{"compound": "Ca5Ge3", "space_group": "I4/mcm", "method": "r2SCAN", "bulk modulus [GPa]": 42}
{"compound": "Ac3S4 (actinium sulfide)", "space_group": "Cmmm", "method": "r2SCAN", "bulk modulus [GPa]": 49}
{"compound": "Ba3SrTa2O9 (barium strontium tantalum oxide)", "space_group": "P63/m", "method": "r2SCAN", "bulk modulus [GPa]": 92}
{"compound": "Ca3InN3 (calcium indium nitride)", "space_group": "P63/m", "method": "r2SCAN", "bulk modulus [GPa]": 80}
{"compound": "YPt2Ge (yttrium platinum germanide)", "space_group": "Pnma", "method": "r2SCAN", "bulk modulus [GPa]": 147}
{"compound": "lithium carbodiimide", "space_group": "I4/mmm", "method": "r2SCAN", "bulk modulus [GPa]": 53}
{"compound": "Hf-Pd-Hg compound Hf2Pd3Hg", "space_group": "P4mm", "method": "r2SCAN", "bulk modulus [GPa]": 160}
{"compound": "La2Mn3IrSi4 (lanthanum manganese iridium silicide)", "space_group": "P-4m2", "method": "r2SCAN", "bulk modulus [GPa]": 102}
{"compound": "lanthanum tritelluride", "space_group": "Cmcm", "method": "r2SCAN+D4", "bulk modulus [GPa]": 40}
{"compound": "MgZn2-type KAu2", "method": "r2SCAN", "bulk modulus [GPa]": 62}
{"compound": "Bi2SbSe4", "space_group": "C2/m", "method": "r2SCAN+rVV10", "bulk modulus [GPa]": 41}
{"compound": "Ra3Mo2O9 (radium molybdenum oxide)", "space_group": "R-3c", "method": "r2SCAN", "bulk modulus [GPa]": 72}
{"compound": "Mg3HgO4 (magnesium mercury oxide)", "space_group": "Pmn21", "method": "r2SCAN+rVV10", "bulk modulus [GPa]": 120}
{"compound": "MnTi3Se6 (manganese titanium selenide)", "space_group": "R-3", "method": "r2SCAN", "bulk modulus [GPa]": 51}
{"compound": "Y-Pt-Cu compound Y2Pt3Cu", "space_group": "P63/mmc", "method": "r2SCAN", "bulk modulus [GPa]": 156}
{"compound": "BiTh3Te2 (bismuth thorium telluride)", "space_group": "P4/mmm", "method": "r2SCAN+rVV10", "bulk modulus [GPa]": 88}
{"compound": "monoclinic zirconium dioxide", "method": "r2SCAN+rVV10", "bulk modulus [GPa]": 170, "measured": "bulk modulus 187 GPa (single crystal, average of single-crystal elastic constants from Brillouin scattering)"}
{"compound": "BaCuBi", "space_group": "P63/mmc", "method": "r2SCAN", "bulk modulus [GPa]": 43}
{"compound": "Zr4RhSi (zirconium rhodium silicide)", "space_group": "I422", "method": "r2SCAN", "bulk modulus [GPa]": 132}
{"compound": "Ca3N (calcium nitride)", "space_group": "P-3m1", "method": "PBEsol", "bulk modulus [GPa]": 32}
{"compound": "CaScO(BO3)", "space_group": "Pnma", "method": "r2SCAN", "bulk modulus [GPa]": 122}
{"compound": "MgIn2S4", "space_group": "Imma", "method": "r2SCAN+rVV10", "bulk modulus [GPa]": 77}
{"compound": "Ca-Sc-Pd compound CaScPd2", "space_group": "P4/mmm", "method": "r2SCAN", "bulk modulus [GPa]": 79}
{"compound": "Na5Pd2Tl5", "space_group": "R-3m", "method": "r2SCAN", "bulk modulus [GPa]": 36}